First-principles data

crystal  space group  case  theory  volume [Å³ per atom]  experiment
BiNa2O6Sb  R3, No. 146  +2% (0001) biaxial strain  DFT-PBE  15  -
PtRu4  P-3m1, No. 164  -1% (0001) biaxial strain  PET-OMat-S (machine-learned potential)  14  -
ordered Sc0.5In0.5N  R-3m, No. 166  -0.8% (0001) biaxial strain  DFT-PBEsol  12  -
WTiSe2Te2  P-6m2  -  rev-vdW-DF2  23  -
BiNbO6Sr2  P4/mmm, No. 123  10 GPa  PET-OMAD-S (machine-learned potential)  14  -
simple cubic arsenic  -  -  PET-MAD-S 1.6 (machine-learned potential)  20  As (R-3m): volume 21.52 Å³/atom (299 K, diffraction)
cadmium telluride  -  -  DFT-PBE  36  volume 34.01 Å³/atom (diffraction)
Si  Pm-3m  -  DFT-PBEsol  16  Si (Fd-3m): volume 20.02 Å³/atom (300 K, diffraction)
C2Ir2Zn  I4/mmm, No. 139  -  DFT-PBE  12  -
TaTiWMo  Pmmn  -3% uniaxial strain along [100]  EAM (force field)  17  -
ordered PbTe0.5S0.5  R-3m, No. 166  uniaxial [11-20] strain of -1%  DFT-PBEsol  29  -
Ba2HgO6Te  Fm-3m, No. 225  -  DFT-PBEsol  15  -
KRbS3  Cmc21, No. 36  uniaxial [001] strain of +1.5%  PET-OMat-S (machine-learned potential)  30  -
AlAs3Ga2N6  Cm, No. 8  -  SevenNet-l3i5+D3(BJ) (machine-learned potential)  13  -
hcp Rh  P63/mmc  -  DFT-PBE  14  Rh (Fm-3m): volume 13.75 Å³/atom (diffraction)
GePdPtSi  Pm, No. 6  -  DFT-PBEsol  15  -
CsCl-type RuTa  -  -  PET-OMAD-S (machine-learned potential)  15  volume 16.19 Å³/atom (diffraction)
ordered Si0.5Sn0.5  P63mc, No. 186  -  DFT-r2SCAN  27  -
H2Na2Pd  I4/mmm, No. 139  -  DFT-PBEsol  14  -
AgF5Mn  Immm, No. 71  -  PBE+U  15  -
zinc chloride  R-3m, No. 166  -  vdW-DF-C09  20  ZnCl2 (P21/c): volume 25.33 Å³/atom (diffraction)
Pd4Y3  R-3, No. 148  -  DFT-PBE  21  -
SnGeSiO6  P2  -  DFT-PBEsol  17  -
SnGe3  P-4m2  -  r²SCAN+rVV10  25  -